Simulation summary

ordered Ga$_{0.5}$Al$_{0.5}$P (space group P2$_{1}$/m, monoclinic)
functional: DFT (PBEsol)
average volume per atom: 20.6 A^3/atom

Sr$_{2}$SnPbO$_{6}$ (space group Cm, monoclinic)
functional: SevenNet-l3i5+D3(BJ) (machine-learned potential)
average volume per atom: 15.9 A^3/atom

WTiZrSnS$_{8}$ (space group P$\bar{1}$, triclinic)
functional: hybrid DFT (HSE06)
average volume per atom: 22.1 A^3/atom

Ti$_{3}$Se$_{4}$Te$_{2}$ (space group P3m1, trigonal)
functional: HSE06+D3(BJ)
average volume per atom: 21.7 A^3/atom

Ta3W2Mo (space group P2/m)
functional: DFT (r2SCAN)
average volume per atom: 16.8 A^3/atom

Cd3HgS4 (space group Cmmm)
functional: DFT (PBEsol)
average volume per atom: 20.0 A^3/atom

Ga$_{5}$Al$_{2}$As$_{4}$Sb$_{3}$ (space group R3m, rhombohedral)
functional: r²SCAN+D4+SOC
average volume per atom: 25.1 A^3/atom

CdO (space group P6$_{3}$/mmc, hexagonal)
functional: r²SCAN+D3(BJ)
average volume per atom: 15.4 A^3/atom
lab value: CdO (Fm-3m): volume 12.94 Å³/atom (diffraction)

ordered HgSn$_{0.5}$Si$_{0.5}$P$_{2}$ (space group I$\bar{4}$, tetragonal)
functional: PET-OMat-S (machine-learned potential)
average volume per atom: 24.0 A^3/atom

Si$_{2}$Ge$_{3}$C (space group Imm2, orthorhombic), -0.5% biaxial strain parallel to (001)
functional: MS-B86bl
average volume per atom: 17.9 A^3/atom

Sn$_{3}$AsO$_{4}$F$_{3}$ (space group R3, rhombohedral)
functional: DFT (PBEsol)
average volume per atom: 18.1 A^3/atom

HfN (space group P$\bar{6}$2m, hexagonal)
functional: hybrid DFT (HSE06)
average volume per atom: 12.7 A^3/atom
lab value: HfN (Fm-3m): volume 11.53 Å³/atom (diffraction)

ordered GaP$_{0.2}$As$_{0.8}$ (space group I$\bar{4}$, tetragonal)
functional: PET-OMAD-S (machine-learned potential)
average volume per atom: 22.1 A^3/atom

V$_{3}$In (space group Pm$\bar{3}$n, cubic)
functional: HSE12s
remark: doubtful
average volume per atom: 17.6 A^3/atom

Zr$_{3}$SnO$_{8}$ (space group I$\bar{4}$2m, tetragonal)
functional: DFT (r2SCAN)
average volume per atom: 11.4 A^3/atom

Pb$_{2}$HgSTe$_{2}$ (space group Imm2, orthorhombic)
functional: hybrid DFT (HSE06)
average volume per atom: 30.1 A^3/atom

ordered Al$_{0.75}$In$_{0.25}$Se$_{2}$ (space group Cm, monoclinic)
functional: r²SCAN+D3(BJ)
average volume per atom: 23.3 A^3/atom

CuAu-ordered Ga$_{0.5}$Al$_{0.5}$N, at 3 GPa
functional: DFT (PBEsol)
average volume per atom: 10.8 A^3/atom

delafossite CuCoO2 (space group R-3m)
functional: PET-OMAD-S (machine-learned potential)
average volume per atom: 9.6 A^3/atom
lab value: volume 10.05 Å³/atom (diffraction)

Zr$_{3}$Sc$_{2}$Zn (space group P4/mmm, tetragonal)
functional: r²SCAN+D3(BJ)-ATM
average volume per atom: 21.7 A^3/atom

YNi$_{4}$Sn (space group Cmmm, orthorhombic)
functional: hybrid DFT (HSE06)
average volume per atom: 15.0 A^3/atom

WPt$_{5}$ (space group P$\bar{6}$2m, hexagonal), +1% [1$\bar{1}$00] uniaxial strain
functional: optB88-vdW
average volume per atom: 15.8 A^3/atom

Sc$_{2}$Se$_{3}$ (space group Immm, orthorhombic), -0.5% [010] uniaxial strain
functional: DFT (PBEsol)
average volume per atom: 23.4 A^3/atom

In3AlAs4 (space group Pmm2)
functional: hybrid DFT (HSE06)
average volume per atom: 26.9 A^3/atom

Zr3SSe5 (space group P3m1), at 4 GPa
functional: PET-OMAD-S+D3(BJ) (machine-learned potential)
average volume per atom: 20.7 A^3/atom

ordered Rb$_{0.75}$K$_{0.25}$H (space group Pm$\bar{3}$m, cubic)
functional: DFT (r2SCAN)
average volume per atom: 26.1 A^3/atom

La$_{2}$ZrN$_{3}$ (space group P$\bar{3}$m1, trigonal)
functional: PET-OMAD-S (machine-learned potential)
average volume per atom: 15.6 A^3/atom

PdAu2In4 (space group R-3m)
functional: hybrid DFT (HSE06)
average volume per atom: 22.5 A^3/atom

La$_{3}$NAs$_{2}$ (space group Immm, orthorhombic)
functional: r²SCAN+SOC
average volume per atom: 25.9 A^3/atom

CdSnSe$_{2}$ (space group P4/mmm, tetragonal)
functional: PET-OMAD-S (machine-learned potential)
average volume per atom: 24.1 A^3/atom

ZrMoSe$_{3}$Te (space group P3m1, trigonal)
functional: r²SCAN+rVV10
average volume per atom: 24.2 A^3/atom

half-Heusler ScPdSb (space group F$\bar{4}$3m, cubic)
functional: DFT (r2SCAN)
average volume per atom: 21.3 A^3/atom